First-principles data

Task: estimate the PET-MAD-S 1.6 (machine-learned potential) result for CsLiHgF6 (P312).
Answer: atomic volume 18.6 Å^3/atom

Task: estimate the DFT-PBEsol result for TiCo4Al3 (I4/mmm) (at 3 GPa).
Answer: atomic volume 11.5 Å^3/atom

Q: What does DFT (LDA) give for CsBrF6 (R-3m)?
A: The atomic volume is 16.5 Å^3/atom.
When CsBrF6 (R-3) is measured, the volume is 17.48 Å³/atom (diffraction).

Q: What does EAM (force field) give for Pt2Co5Ni3 (P3m1) (at 20 GPa)?
A: The atomic volume is 10.7 Å^3/atom.

Q: What does hybrid DFT (HSE06) give for W6Mo3Cr3C7N5 (P1) (+0.5% biaxial strain in the (001) plane)?
A: The atomic volume is 9.6 Å^3/atom.

Task: estimate the DFT-PBEsol result for Mo2RhCo (P4/mmm).
Answer: atomic volume 13.4 Å^3/atom

Task: estimate the DFT-PBEsol result for MgZn4S3Te2 (R3m).
Answer: atomic volume 23.3 Å^3/atom

Q: What does HSE06+D3 give for COS (R3m)?
A: The atomic volume is 22.9 Å^3/atom.

Task: estimate the DFT (r2SCAN) result for WTeO6 (P3).
Answer: atomic volume 12.1 Å^3/atom

Q: What does DFT-PBEsol give for Zr3NbAl2C2 (P3m1) (-1% biaxial strain in the (0001) plane)?
A: The atomic volume is 16.0 Å^3/atom.

Q: What does r²SCAN+SOC give for Na2Hg2CaBi2 (R-3m)?
A: The atomic volume is 30.0 Å^3/atom.

Task: estimate the DFT (r2SCAN) result for In2Ge2S7 (Fd-3m) (at 8 GPa).
Answer: atomic volume 18.9 Å^3/atom